- Ag2CdO4 [I41/amd], holes: r2SCAN + spin-orbit coupling (remark: The undoped crystal's own electrons and holes change the coefficient by 10 μV/K or more up to 10¹⁸ per cm³ at 600 K and up to 10²⁰ at 900 K, and the second set's often at heavier doping and lower temperature too. Those values, of which some even have their sign reversed, hang on the gap, and on giving electrons and holes the same relaxation time. r2SCAN usually makes a gap too narrow. HSE06 gives these bands a gap of 1.99 eV) maximum PF/τ at 300 K 30 ×10¹⁰ W/(m K² s), maximum PF/τ at 600 K 54 ×10¹⁰ W/(m K² s), maximum PF/τ at 900 K 63 ×10¹⁰ W/(m K² s)
- SrMgAsF [P4/nmm, no. 129], at T = 300 K: r2SCAN a-axis lattice thermal conductivity 6.7 W m-1 K-1, lattice contribution to the b-axis thermal conductivity 6.7 W m-1 K-1, κL along c 2.8 W m-1 K-1
- TeO2 [C2]: r2SCAN formation energy -1.02 eV atom⁻¹ [expt.: TeO2 (P41212): formation enthalpy -322.7 kJ/mol]
- InGaO3 [R-3]: r2SCAN orientation-averaged linear expansion coefficient α(300 K) 6.8 ppm/K, mean CLTE, 300 K to 1000 K 8.3 ppm/K, coefficient of thermal expansion at 300 K in the full quasiharmonic approximation 7.0 ppm/K, thermodynamic Gruneisen parameter (300 K) 1.39, thermal pressure coefficient γV at 300 K 4.0 MPa/K, ΔVZP/V_static 0.72 % of volume
- murdochite-type Ni6MnO8: r2SCAN+U avg. on-site spring constant k of Ni 200 N/m, avg. on-site spring constant k of Mn 496 N/m, avg. on-site spring constant k of O 200 N/m
- C10H24BrN2NaO5 [C2, no. 5]: r2SCAN and r2SCAN+rVV10 electronic dielectric constant 2.51, vibrational part of the static dielectric constant 1.51, optical refractive index 1.58, refractive index anisotropy (Δn) 0.042, below-bandgap Fresnel reflectance 0.051, electronic polarisability 28.8 Å³ per formula unit
- γ-gallium selenide [R3m, no. 160]: r2SCAN + spin-orbit coupling 900 K conductivity-to-relaxation-time ratio (undoped) 0.0012 ×10¹⁸ per Ω m s
- costibite (cobalt antimony sulfide), p-type transport: HSE06 + spin-orbit coupling Seebeck coefficient α for a doping density of 1e+18/cm³ at 900 K 178 μV/K, Seebeck coefficient α for a doping density of 1e+19/cm³ at 900 K 352 μV/K, Seebeck coefficient α for a doping density of 1e+20/cm³ at 900 K 227 μV/K, Seebeck coefficient α for a doping density of 1e+21/cm³ at 900 K 75 μV/K
- monoclinic potassium chromium trifluoride: r2SCAN+U 1D u_rms(K) at 0 K 0.065 Å, 1D u_rms(Cr) at 0 K 0.044 Å, 1D u_rms(F) at 0 K 0.075 Å
- SrZn2N2 [P-3m1, no. 164]: r2SCAN (remark: without LO-TO splitting) top zone-centre optical mode 472 1/cm
- Al3Te3I [Pnma]: r2SCAN+rVV10 avg. on-site spring constant k of Al 134 N/m, avg. on-site spring constant k of Te 111 N/m, avg. on-site spring constant k of I 65 N/m
- Ca2Ag3TaO6 [C2/m, no. 12], at T = 600 K: r2SCAN median MFP of heat-carrying phonons 9.2 nm, median velocity of the phonons responsible for heat conduction 2.6 km s⁻¹, median lifetime of heat-carrying phonons 3.8 ps
- yttrium oxyorthogermanate [P21/c, no. 14], at T = 600 K: r2SCAN a-axis lattice thermal conductivity 1.9 W m-1 K-1, lattice contribution to the b-axis thermal conductivity 3.0 W m-1 K-1, κL along c 2.6 W m-1 K-1
- Yb2CdSb2 [Cmc21, no. 36]: r2SCAN + spin-orbit coupling (remark: The undoped crystal's own electrons and holes change the coefficient by 10 μV/K or more up to 10²¹ per cm³ at 300 K, up to 10²¹ at 600 K and up to 10²¹ at 900 K, and the second set's often at heavier doping and lower temperature too. Those values, of which some even have their sign reversed, hang on the overlap, and on giving electrons and holes the same relaxation time. r2SCAN can close a real gap. HSE06 gives these bands no gap; The holes are so heavy that they may hop rather than move in bands, which the calculation assumes) thermopower S (undoped, c direction, 300 K) -59 μV/K, thermopower S (undoped, c direction, 600 K) -98 μV/K, thermopower S (undoped, c direction, 900 K) -104 μV/K
- SrCl2·6H2O [P321]: r2SCAN+rVV10 calculated Eg^dir 5.52 eV
- TlBS2 [R-3m, no. 166], at T = 300 K: r2SCAN median MFP of heat-carrying phonons 3.2 nm, median velocity of the phonons responsible for heat conduction 1.5 km s⁻¹, median lifetime of heat-carrying phonons 2.8 ps